First-principles data

SnGe2S5Te in P1 | rVV10 | computed energy gap 0.00 eV
Sn2MgBeSb4 in I-42m | HSE06 (remark: doubtful: the gap is so narrow that the bands may be inverted) | electron band mass 0.11 m0
SnIn2CaO6 in R3, at 9 GPa | HISS (remark: without LO-TO splitting) | highest Γ-point phonon frequency 703 cm^-1
MgCd2HgSSe3 in Pm | MACE-MPA-0 (machine-learned potential) | bulk elastic modulus 42 GPa
ordered AlAs0.4Sb0.6 in R3m | r2SCAN (remark: doubtful: two programs disagree under PBEsol) | lattice parameter c 51.88 Å
BiCuSrTe3 in P2_1/m, on the lattice of BaCuBiTe3 | AK13 | computed energy gap 0.97 eV
Ru2TaZr in P4/mmm | HSEsol (remark: doubtful) | average Fermi velocity 7.356 10⁵ m/s
Mo3SnS2Se6 in P3m1 | MS-PBEl (remark: doubtful: it includes the strain energy of another functional's geometry) | formation enthalpy -0.40 eV/atom
AuBa2P in R3m | MACE-MPA-0 (machine-learned potential) | Voigt–Reuss–Hill shear modulus 8.77 GPa | VRH Young's modulus 23.70 GPa | total energy with respect to the Fm-3m structure 3.82 meV per atom | isotropic Poisson ratio (VRH) 0.352 | polycrystalline longitudinal elastic wave velocity v_l 2.611 km s⁻¹ | transverse elastic wave velocity in the polycrystal 1.249 km s⁻¹
rhombohedral AlBiO3 in R3c | AM05 | relative permittivity ε_r (electronic contribution, averaged over directions) 5.947 | orientationally averaged refractive index in the long-wavelength limit 2.439 | refractive index difference n_e − n_o -0.079
Cu3Au-type Pt3Ti | HSE06 | average volume per atom 14.9 A^3/atom [expt.: volume = 14.80 Å³/atom (diffraction)]
YLiRb2F6 in Fm-3m | N12 | average volume per atom 15.4 A^3/atom
Cs2PuBr5Cl in Cm | PBEsol | average volume per atom 35.5 A^3/atom
stannite SnZnAg2S4, +0.5% biaxial strain in the (001) plane | r2SCAN | frequency of the lowest Γ-point optical mode (negative values denote imaginary frequencies) 44.63 cm^-1
V3Ba2O9 in P2_1, -1% biaxial strain in the (001) plane | r2SCAN | maximum spin magnetic moment on a single atom 0.768 μB | energy relative to the unstrained structure 1.126 meV per atom | mean in-plane stress (negative in compression) -1.237 GPa
AgPN2 in I-42d, at 8 GPa | r2SCAN | a 4.808 Å | lattice parameter c 7.356 Å | crystal density 6.518 g/cc | avg. NN distance r_NN 1.810 Å | shortest N nearest-neighbour distance 1.629 Å | d_max from N to its first coordination shell 1.629 Å